DFT results

crystal; theory; volume [Å³ per atom]; measured
panichiite (ammonium hexachlorostannate); r2SCAN+rVV10; 14.9; volume 14.99 Å³/atom (diffraction)